DFT (PBEsol) predicts that In2GaP3 [P3m1] (-2.25% biaxial strain in the (0001) plane) has a volume per atom of 22.9 Å^3/atom.
HSE06+D3(BJ) gives HfZrSe2Te2 [C2/m] (-1.6% biaxial strain in the (100) plane) a volume per atom of 25.6 Å^3/atom.
rev-vdW-DF2 predicts that WSSe [P-3m1] (-1.6% biaxial strain in the (0001) plane) has a volume per atom of 18.8 Å^3/atom.
HISS predicts that Ti<sub>2</sub>Cr [Cmcm] (uniaxial [010] strain of +2.4%) has a volume per atom of 15.3 Å^3/atom.
r²SCAN+SOC predicts that Al2In2PAsSb2 [Cm] (-0.5% uniaxial strain along [100]) has a volume per atom of 27.9 Å^3/atom.
DFT (PBEsol) gives Ti4AlGe [I422] a volume per atom of 16.1 Å^3/atom.
Experimentally, AgGaTe2 (I-42d) has a volume of 29.51 Å³/atom (diffraction). DFT (PBEsol) predicts that chalcopyrite silver gallium telluride has a volume per atom of 29.8 Å^3/atom.
PET-MAD-S 1.6 (machine-learned potential) gives LaTeF [P6<sub>3</sub>/mmc] a volume per atom of 24.2 Å^3/atom.
r²SCAN+SOC predicts that ZrNbMo<sub>2</sub>Ge<sub>2</sub> [P4mm] has a volume per atom of 16.9 Å^3/atom.
r2SCAN meta-GGA gives GeSi<sub>5</sub> [I-4m2] (2 GPa) a volume per atom of 20.1 Å^3/atom.
HSE06 hybrid DFT predicts that Ti<sub>5</sub>In<sub>3</sub> [Cmmm] has a volume per atom of 18.5 Å^3/atom.
SCAN+rVV10 predicts that CsKBrI [R3m] (uniaxial [0001] strain of +1%) has a volume per atom of 44.9 Å^3/atom.
rVV10 gives ordered Ga<sub>0.875</sub>Al<sub>0.125</sub>S [P3m1] (uniaxial [11-20] strain of -1%) a volume per atom of 22.2 Å^3/atom.
SCAN+rVV10 predicts that TiSnPtS<sub>6</sub> [R3] (2 GPa) has a volume per atom of 19.7 Å^3/atom.
Measurements on unstrained TaPd2 (Immm) find a volume of 15.36 Å³/atom (diffraction). PET-OMat-S (machine-learned potential) predicts that TaPd<sub>2</sub> [Immm] (+3.6% biaxial strain parallel to (001)) has a volume per atom of 16.6 Å^3/atom.
r2SCAN meta-GGA gives Ti<sub>2</sub>RuNiAl<sub>2</sub> [P-6m2] a volume per atom of 14.3 Å^3/atom.